[MACE-MPA-0 (machine-learned potential)] ordered AlP0.2As0.8 (11-20) (R3m, rhombohedral), 6.0 Å slab: surface energy = 0.7 J/m2
[rev-vdW-DF2] α-lead(II) oxide (P4/nmm, tetragonal): lattice constant a = 4.033 Å, lattice constant c = 5.039 Å, density = 9.046 g/cm³, mean distance to the nearest neighbour = 2.341 Å, mean spacing of the layers = 5.039 Å [experimental value: a = 3.97 Å (tP4), density = 9.14 g/cm³ (litharge, printed as specific gravity)]
[DFT-PBEsol] ZnGePAs (R3m, rhombohedral): density of states within about 0.4 eV of the Fermi level = 0.100 states/eV per atom
[DFT-PBEsol] ordered AlP0.5As0.5 (11-20) (R3m, rhombohedral), 7.9 Å slab: ionization potential = 5.6 eV
[PBEsol+D3(BJ)] ordered Mg0.4Hg0.2Zn0.4Te (11-20) (R3m, rhombohedral), 9.0 Å slab: ionization potential = 5.4 eV
[PBE+D3] ordered In0.5Ga0.5S0.5Se0.5 (P3m1, trigonal), two-dimensional (2D) nanosheet, N = 2 layers: hole mass (harmonic mean over directions) = 0.392 m_e
[vdW-DF-cx] ordered Hf0.25Zr0.25Ti0.5Si2 (Cm, monoclinic), Ti_Si^0 defect (site 2 of 6), vs. pure elements, 24 atoms/cell (remark: doubtful: it includes the strain energy of another functional's geometry): formation energy = 0.0 eV
[PBE0@PBE] InGaSe2 (P-3m1), sheet, 1 layer (remark: doubtful): electron affinity = 3.6 eV
[DFT-PBEsol] B20 rhodium germanide (001) (P2_13, cubic), 12.1 Å slab: mean distance to the nearest neighbour = 2.482 Å, distance between the film's outermost nuclei = 10.36 Å, shortest distance between two atoms = 2.454 Å
[PBE+D3] Mg2CaSb2 (10-11) (P-3m1, trigonal), 17.7 Å slab (remark: doubtful: it includes the strain energy of another functional's geometry): surface energy = 0.9 J/m2
[HSE06@PBE] Ga3As2Sb (010) (Imm2, orthorhombic), 18.6 Å slab: calculated band gap = 1.1 eV
[GFN1-xTB (tight binding)] ordered MoS1.5Se0.5 (P3m1, trigonal), P_Se defect, 1/4 substitution (remark: doubtful: it relaxed to a cell whose proportions differ from the given one's by over 8%): calculated widest gap near the Fermi level = 0.525 eV, calculated gap between filled and empty levels = 0.000 eV [experimental value: MoS1.5Se0.5 (alloy, P63/mmc): optical gap = 1.79 eV (1 layer, photoluminescence)]
[PET-OMat-S (machine-learned potential)] Nb2W2SSe7 (Pm) (remark: doubtful: it includes the strain energy of another functional's geometry): formation energy = -0.7 eV/atom
[HSE06@PBE] AgInS2 (Pna21), (010) surface, 8.2 Å film: calculated smallest direct gap = 2.322 eV [experimental value: bulk AgInS2 (orthorhombic, Pna21): band gap = 1.96 eV (single crystal)]
[DFT (LDA)] ordered Hf0.5Zr0.5SSe (P3m1, trigonal), As_S defect (next to 3 Hf), 1/8 substitution (remark: doubtful: it includes the strain energy of another functional's geometry): substitution energy = 2.6 eV
[DFT (LDA)] titanium dioxide (10-11) (P3_221, trigonal), 7.8 Å slab: surface energy = 0.3 J/m2 [experimental value: TiO2 (rutile, P42/mnm): mean surface energy = 2.2 J/m² (surface enthalpy)]